Computed values

* manganese(IV) oxide (space group Pnnm, no. 58), biaxial ε∥ = +0.5%, (001) plane: PBEsol DOS near EF (about ±0.2 eV) 0.250 states/eV per atom, maximum atom-resolved spin moment 2.425 μ_B, elastic strain energy 0.520 meV atom⁻¹, average in-plane stress (tensile positive) 2.185 GPa [expt.: unstrained MnO2 (P42/mnm): ordered moment 2.34 μB (for Mn)]
* dimanganese trisulfide (space group R-3c, no. 167), biaxial ε∥ = -0.5%, (0001) plane: r²SCAN DOS near EF (about ±0.2 eV) 0.458 states/eV per atom, maximum atom-resolved spin moment 2.895 μ_B
* MgRuCuZn (space group Pmmm, no. 47), biaxial ε∥ = +3.6%, (001) plane: PBEsol DOS near EF (about ±0.2 eV) 0.536 states/eV per atom, average vF 3.661 10⁵ m/s, elastic strain energy 23.79 meV atom⁻¹, average in-plane stress (tensile positive) 7.336 GPa
* Y2IrPd3 (space group R-3m): LDA DOS near EF (about ±0.2 eV) 0.773 states/eV per atom
* MnNi2Pd2Cu3 (space group P4mm, no. 99): WC DOS near EF (about ±0.2 eV) 0.932 states/eV per atom, near-EF spin polarization 8.73 %, maximum atom-resolved spin moment 3.253 μ_B
* Nb8Re (space group I4/mmm), at 4 GPa: r²SCAN+rVV10 DOS near EF (about ±0.2 eV) 1.047 states/eV per atom
* Nb2Mg (space group I4/mmm, no. 139): PBEsol DOS near EF (about ±0.2 eV) 1.174 states/eV per atom, average vF 3.093 10⁵ m/s, GH 44.90 GPa, modulus of elasticity (Hill average) 116.4 GPa, c11 177.7 GPa, c12 121.2 GPa
* Ag2CuAl4 (space group R3m), -3% biaxial strain in the (0001) plane: LAK DOS near EF (about ±0.2 eV) 0.259 states/eV per atom
* Pd2AuNiSn4 (space group P-3m1, no. 164): LAK DOS near EF (about ±0.2 eV) 0.402 states/eV per atom
* BiTiO3 (space group P6_3/mmc, no. 194), in the GdTiO3 lattice: MS-PBEl DOS near EF (about ±0.2 eV) 0.326 states/eV per atom
* InCuBi2O2S2 (space group P-4m2, no. 115): LDA DOS near EF (about ±0.2 eV) 0.281 states/eV per atom
* IrPtNi3Al5 (space group P4mm, no. 99), biaxial ε∥ = +1.2%, (001) plane: TASK DOS near EF (about ±0.2 eV) 0.305 states/eV per atom
* chromium diboride (space group R-3m, no. 166), ε_biax = +2.4% in the (10-10) plane, all other strains zero: r²SCAN DOS near EF (about ±0.2 eV) 0.400 states/eV per atom, elastic strain energy 20.70 meV atom⁻¹, average in-plane stress (tensile positive) 16.93 GPa
* TaRu4NiAl2 (space group R-3m): r²SCAN+rVV10 DOS near EF (about ±0.2 eV) 0.489 states/eV per atom
* MgInFeCl6 (space group P312, no. 149): MS-B86bl DOS near EF (about ±0.2 eV) 0.652 states/eV per atom, near-EF spin polarization -45.78 %, maximum atom-resolved spin moment 3.653 μ_B
* InBAsSb (space group P4/mmm, no. 123): LDA DOS near EF (about ±0.2 eV) 0.450 states/eV per atom, average vF 10.20 10⁵ m/s
* HfTa4W5 (space group P4/mmm, no. 123): MS-B86bl DOS near EF (about ±0.2 eV) 0.887 states/eV per atom
* CuCoSn4 (space group I422): r²SCAN DOS near EF (about ±0.2 eV) 0.556 states/eV per atom
* Mn3CuAl4 (space group Pmmm), -2.4% biaxial strain in the (001) plane: r²SCAN DOS near EF (about ±0.2 eV) 0.504 states/eV per atom, near-EF spin polarization -40.32 %, maximum atom-resolved spin moment 2.424 μ_B
* hcp Ru (space group P63/mmc): r²SCAN DOS near EF (about ±0.2 eV) 0.786 states/eV per atom, average vF 6.678 10⁵ m/s
* FeB2 (space group P6/mmm), on the lattice of AlB2: vdW-DF2 DOS near EF (about ±0.2 eV) 0.732 states/eV per atom, average vF 2.843 10⁵ m/s, near-EF spin polarization -3.76 %, maximum atom-resolved spin moment 2.594 μ_B
* TiVPtTe6 (space group Cm): MS-B86bl DOS near EF (about ±0.2 eV) 0.316 states/eV per atom, near-EF spin polarization 15.85 %, maximum atom-resolved spin moment 1.792 μ_B
* BaCo2Ga2 (space group I4/mmm, no. 139): PBEsol DOS near EF (about ±0.2 eV) 0.518 states/eV per atom
* TiMo2Pt2Al4 (space group C222, no. 21), P = 4 GPa: HSE06 DOS near EF (about ±0.2 eV) 0.600 states/eV per atom
* Ta3Nb (space group Cmcm, no. 63), [001]–[100] shear strain: +3.38%: mBEEF DOS near EF (about ±0.2 eV) 1.353 states/eV per atom
* CaAu4In2Sn (space group R-3m, no. 166): WC DOS near EF (about ±0.2 eV) 0.359 states/eV per atom
* Lu2GaSi2 (space group Immm, no. 71): PBEsol DOS near EF (about ±0.2 eV) 0.416 states/eV per atom
* Na2N2F (space group C2/m): LDA DOS near EF (about ±0.2 eV) 0.351 states/eV per atom
* LuNi3Si2 (space group P6/mmm): r²SCAN+rVV10 DOS near EF (about ±0.2 eV) 0.610 states/eV per atom
* MnNiGe (space group P6_3/mmc, no. 194): PBEsol DOS near EF (about ±0.2 eV) 0.673 states/eV per atom, near-EF spin polarization -12.96 %, maximum atom-resolved spin moment 2.586 μ_B, magnetocrystalline anisotropy energy (MAE, easy axis positive) 0.018 meV atom⁻¹, MAE density (easy axis if positive) 0.240 MJ/m³, element-resolved orbital moment for the most magnetic element 0.012 μ_B
* Pb2Ti2O5 (space group P4/mmm, no. 123): r²SCAN DOS near EF (about ±0.2 eV) 0.305 states/eV per atom, GH 54.15 GPa, modulus of elasticity (Hill average) 140.0 GPa, c11 286.4 GPa, c12 143.4 GPa, c13 64.73 GPa
* Ni4Sn (space group R-3m, no. 166): LDA DOS near EF (about ±0.2 eV) 1.446 states/eV per atom, near-EF spin polarization -56.85 %, maximum atom-resolved spin moment 0.604 μ_B